First-principles data

HSE06 hybrid DFT run on K2In2SiGe3O12 (space group P1, triclinic) finished: heat of formation = -1.94 eV per atom
GGA-PBEsol run on Cu4Zn2Sn2SeS7 (space group Pm, monoclinic) finished: theoretical bandgap = 0.00 eV
HSE06 hybrid DFT run on 2H-gold, uniaxial strain ∥ [11-20]: +0.5% (remark: doubtful: the k-mesh, or the interpolation on it, may be too coarse) finished: strain energy Es = -0.584 meV per atom, uniaxial stress σ (positive in tension) = -0.561 GPa
MACE-MPA-0 (machine-learned potential) run on Pb5Ge2S5Se2 (space group R3m) (remark: without LO-TO splitting) finished: highest-frequency Γ mode without LO–TO splitting = 260 1/cm
r2SCAN meta-GGA run on ZrZnAg (space group I4mm, tetragonal) finished: DOS within ~0.2 eV of EF = 0.848 states/eV per atom, average vF = 4.353 10⁵ m/s, unscreened plasma energy averaged over polarisation directions = 5.325 eV, intraband plasma frequency ωp (E ∥ ab) = 5.586 eV, c-axis Drude plasma frequency = 4.759 eV, directionally averaged resistivity–mean free path product = 8.790 10⁻¹⁶ Ω m²
HSE06 hybrid DFT run on alpha-copper indium diselenide finished: theoretical bandgap = 0.85 eV [expt.: band gap 1.04 eV (chalcopyrite, single crystal, 300 K, spectroscopic ellipsometry)]
HSE06 hybrid DFT run on Zr2InAl (space group P4/mmm, tetragonal), (100) biaxial strain, ε = -0.5% (remark: without LO-TO splitting) finished: highest-frequency Γ mode without LO–TO splitting = 307 1/cm
CAM-B3LYP run on LiIn2SbTe2 (space group I-4m2, tetragonal) finished: theoretical bandgap = 3.39 eV
GFN1-xTB (tight binding) run on Rh (rhodium) (space group P6_3/mmc, hexagonal), (0001) biaxial strain, ε = -2% finished: strain energy Es = 10.79 meV per atom, half-trace of the in-plane stress tensor (compression negative) = -7.176 GPa
PET-OMat-S (machine-learned potential) run on Li2O (space group Fm-3m), -4.5% biaxial strain in the (110) plane finished: orientation-averaged phonon thermal conductivity at 300 K = 27.35 W m⁻¹ K⁻¹, isotopically pure lattice thermal conductivity κ_pure at 300 K, averaged over x, y and z = 28.43 W m⁻¹ K⁻¹
DFT-LDA run on Al2GeTe (space group I-42d, tetragonal), [100]–[001] shear strain: +0.75% finished: theoretical bandgap = 0.95 eV
PET-OMat-S (machine-learned potential) run on Ta3PdZn2 (space group P4/mmm, tetragonal) finished: cell volume per atom = 16.2 Å³ per atom